Calculated properties

According to Boltzmann equation in r²SCAN+rVV10, In2GeTe (I-42d) has a share of the lattice thermal conductivity that is tunnelling between modes at 300 K by the Boltzmann equation in r2SCAN of 1.86 %, a ratio of the best direction's lattice thermal conductivity to the worst's at 300 K by the Boltzmann equation in r2SCAN of 1.15, a lattice thermal conductivity in its worst direction at 300 K by the Boltzmann equation in r2SCAN of 4.90 W/(m K), a mean width of the phonons, as a share of their frequency, at 300 K by the Boltzmann equation in r2SCAN of 1.04 % and a mean lattice thermal conductivity at 300 K by the Boltzmann equation in r2SCAN of 5.39 W/(m K).
At the Boltzmann equation in r²SCAN+rVV10 level, InHgAsSe (R3m) shows a share of the lattice thermal conductivity that is tunnelling between modes at 300 K by the Boltzmann equation in r2SCAN of 4.19 % and a mean width of the phonons, as a share of their frequency, at 300 K by the Boltzmann equation in r2SCAN of 4.40 %.
At the Boltzmann equation in r²SCAN+D4 level, SiSb (C2/m) shows a share of the lattice thermal conductivity that is tunnelling between modes at 300 K by the Boltzmann equation in r2SCAN of 0.00 %, a mean lattice thermal conductivity at 300 K by the Boltzmann equation in r2SCAN of 12.33 W/(m K), a mean width of the phonons, as a share of their frequency, in r2SCAN with dispersion forces at 300 K of 0.4 %, a lattice thermal conductivity in its worst direction at 300 K by the Boltzmann equation in r2SCAN of 1.83 W/(m K) and a ratio of the lattice thermal conductivity in r2SCAN with dispersion forces at 300 K in the best direction to that in the worst of 13.6.
At the Boltzmann equation in r²SCAN level, tetragonal double perovskite WZnSr2O6 shows a share of the lattice thermal conductivity that is tunnelling between modes at 300 K by the Boltzmann equation in r2SCAN of 30.91 %, a ratio of the best direction's lattice thermal conductivity to the worst's at 300 K by the Boltzmann equation in r2SCAN of 1.22, a lattice thermal conductivity in r2SCAN at 300 K in the worst direction of 1.59 W/(m K), a mean width of the phonons, as a share of their frequency, at 300 K by the Boltzmann equation in r2SCAN of 6.90 % and a mean lattice thermal conductivity at 300 K by the Boltzmann equation in r2SCAN of 1.71 W/(m K).
According to Boltzmann equation in r²SCAN+rVV10, ordered Ga0.5Al0.5Sb (R3m) has a share of the lattice thermal conductivity that is tunnelling between modes at 300 K by the Boltzmann equation in r2SCAN of 0.13 %, a ratio of the best direction's lattice thermal conductivity to the worst's at 300 K by the Boltzmann equation in r2SCAN of 1.09, a lattice thermal conductivity in its worst direction at 300 K by the Boltzmann equation in r2SCAN of 38.05 W/(m K), a mean width of the phonons, as a share of their frequency, at 300 K by the Boltzmann equation in r2SCAN of 0.39 % and a mean lattice thermal conductivity in r2SCAN with dispersion forces at 300 K of 40.2 W/(m K).
According to Boltzmann equation in r²SCAN, Mg2AsN3 (Cmc2_1) has a share of the lattice thermal conductivity that is tunnelling between modes at 300 K by the Boltzmann equation in r2SCAN of 0.59 %, a ratio of the best direction's lattice thermal conductivity to the worst's at 300 K by the Boltzmann equation in r2SCAN of 1.27, a lattice thermal conductivity in its worst direction at 300 K by the Boltzmann equation in r2SCAN of 39.84 W/(m K), a mean width of the phonons, as a share of their frequency, at 300 K by the Boltzmann equation in r2SCAN of 0.60 % and a mean lattice thermal conductivity in r2SCAN at 300 K of 44.4 W/(m K).
According to Boltzmann equation in r²SCAN, spinel CdAl2S4 (Fd-3m) has a share of the lattice thermal conductivity that is tunnelling between modes at 300 K by the Boltzmann equation in r2SCAN of 7.00 %, a ratio of the best direction's lattice thermal conductivity to the worst's at 300 K by the Boltzmann equation in r2SCAN of 1.00, a lattice thermal conductivity in its worst direction at 300 K by the Boltzmann equation in r2SCAN of 7.29 W/(m K), a mean width of the phonons, as a share of their frequency, at 300 K by the Boltzmann equation in r2SCAN of 1.80 %, a mean lattice thermal conductivity at 300 K by the Boltzmann equation in r2SCAN of 7.29 W/(m K) and a mean lattice thermal conductivity in r2SCAN at 300 K in grains of 20 nm of 2.75 W/(m K).
At the Boltzmann equation in r²SCAN level, double perovskite TiMgLa2O6 shows a share of the lattice thermal conductivity that is tunnelling between modes at 300 K by the Boltzmann equation in r2SCAN of 12.00 %, a ratio of the best direction's lattice thermal conductivity to the worst's at 300 K by the Boltzmann equation in r2SCAN of 1.24, a lattice thermal conductivity in its worst direction at 300 K by the Boltzmann equation in r2SCAN of 3.89 W/(m K), a mean width of the phonons, as a share of their frequency, at 300 K by the Boltzmann equation in r2SCAN of 3.00 %, a mean lattice thermal conductivity at 300 K by the Boltzmann equation in r2SCAN of 4.33 W/(m K) and a mean lattice thermal conductivity in r2SCAN at 300 K in grains of 20 nm of 1.87 W/(m K).
At the Boltzmann equation in r²SCAN level, ordered Ga0.25Al0.75N (Cm) shows a share of the lattice thermal conductivity that is tunnelling between modes at 300 K by the Boltzmann equation in r2SCAN of 0.00 %, a ratio of the best direction's lattice thermal conductivity to the worst's at 300 K by the Boltzmann equation in r2SCAN of 1.41, a lattice thermal conductivity in its worst direction at 300 K by the Boltzmann equation in r2SCAN of 122.75 W/(m K), a mean width of the phonons, as a share of their frequency, at 300 K by the Boltzmann equation in r2SCAN of 0.30 %, a mean lattice thermal conductivity at 300 K by the Boltzmann equation in r2SCAN of 145.35 W/(m K) and a mean lattice thermal conductivity in r2SCAN at 300 K in grains of 20 nm of 17.5 W/(m K).
At the Boltzmann equation in r²SCAN level, KBO2 (R-3c) shows a share of the lattice thermal conductivity that is tunnelling between modes at 300 K by the Boltzmann equation in r2SCAN of 33.23 %, a ratio of the best direction's lattice thermal conductivity to the worst's at 300 K by the Boltzmann equation in r2SCAN of 1.36, a lattice thermal conductivity in its worst direction at 300 K by the Boltzmann equation in r2SCAN of 0.83 W/(m K), a mean width of the phonons, as a share of their frequency, at 300 K by the Boltzmann equation in r2SCAN of 4.74 % and a mean lattice thermal conductivity in r2SCAN at 300 K of 1.03 W/(m K).
At the Boltzmann equation in r²SCAN+rVV10 level, Ga2MgSe2S2 (R-3m) shows a share of the lattice thermal conductivity that is tunnelling between modes at 300 K by the Boltzmann equation in r2SCAN of 0.97 %, a ratio of the best direction's lattice thermal conductivity to the worst's at 300 K by the Boltzmann equation in r2SCAN of 7.89, a lattice thermal conductivity in its worst direction at 300 K by the Boltzmann equation in r2SCAN of 2.38 W/(m K), a mean width of the phonons, as a share of their frequency, at 300 K by the Boltzmann equation in r2SCAN of 1.18 % and a mean lattice thermal conductivity in r2SCAN with dispersion forces at 300 K of 13.3 W/(m K).
According to Boltzmann equation in r²SCAN, AlSiP (R3m) has a share of the lattice thermal conductivity that is tunnelling between modes at 300 K by the Boltzmann equation in r2SCAN of 0.12 %, a ratio of the best direction's lattice thermal conductivity to the worst's at 300 K by the Boltzmann equation in r2SCAN of 1.31, a lattice thermal conductivity in its worst direction at 300 K by the Boltzmann equation in r2SCAN of 68.78 W/(m K), a mean width of the phonons, as a share of their frequency, at 300 K by the Boltzmann equation in r2SCAN of 0.30 % and a mean lattice thermal conductivity in r2SCAN at 300 K of 83.02 W/(m K).
According to Boltzmann equation in r²SCAN, CaGe2O5 (P-1) has a share of the lattice thermal conductivity that is tunnelling between modes at 300 K by the Boltzmann equation in r2SCAN of 6.93 %, a ratio of the best direction's lattice thermal conductivity to the worst's at 300 K by the Boltzmann equation in r2SCAN of 1.41, a lattice thermal conductivity in r2SCAN at 300 K in the worst direction of 6.40 W/(m K), a mean width of the phonons, as a share of their frequency, at 300 K by the Boltzmann equation in r2SCAN of 1.69 % and a mean lattice thermal conductivity at 300 K by the Boltzmann equation in r2SCAN of 7.56 W/(m K).
According to Boltzmann equation in r²SCAN, B-type Sc2O3 (C2/m) has a share of the lattice thermal conductivity that is tunnelling between modes at 300 K by the Boltzmann equation in r2SCAN of 13.76 %, a ratio of the best direction's lattice thermal conductivity to the worst's at 300 K by the Boltzmann equation in r2SCAN of 1.53, a lattice thermal conductivity in its worst direction at 300 K by the Boltzmann equation in r2SCAN of 5.10 W/(m K), a mean width of the phonons, as a share of their frequency, at 300 K by the Boltzmann equation in r2SCAN of 3.03 % and a mean lattice thermal conductivity in r2SCAN at 300 K of 6.05 W/(m K). In experiments on Sc2O3 (Ia-3), the thermal conductivity is 17 W/(m K) (polycrystal, 300 K).
According to Boltzmann equation in r²SCAN+rVV10, ErOI (P4/nmm) has a share of the lattice thermal conductivity that is tunnelling between modes at 300 K by the Boltzmann equation in r2SCAN of 1.54 %, a ratio of the best direction's lattice thermal conductivity to the worst's at 300 K by the Boltzmann equation in r2SCAN of 13.45, a lattice thermal conductivity in its worst direction at 300 K by the Boltzmann equation in r2SCAN of 0.68 W/(m K), a mean width of the phonons, as a share of their frequency, at 300 K by the Boltzmann equation in r2SCAN of 1.59 % and a mean lattice thermal conductivity in r2SCAN with dispersion forces at 300 K of 6.28 W/(m K).
At the Boltzmann equation in r²SCAN level, BiO2 (C2/c) shows a share of the lattice thermal conductivity that is tunnelling between modes at 300 K by the Boltzmann equation in r2SCAN of 5.70 %, a ratio of the best direction's lattice thermal conductivity to the worst's at 300 K by the Boltzmann equation in r2SCAN of 1.87, a lattice thermal conductivity in its worst direction at 300 K by the Boltzmann equation in r2SCAN of 3.42 W/(m K), a mean width of the phonons, as a share of their frequency, at 300 K by the Boltzmann equation in r2SCAN of 2.17 %, a mean lattice thermal conductivity at 300 K by the Boltzmann equation in r2SCAN of 4.65 W/(m K) and a mean lattice thermal conductivity in r2SCAN at 300 K in grains of 20 nm of 2.33 W/(m K).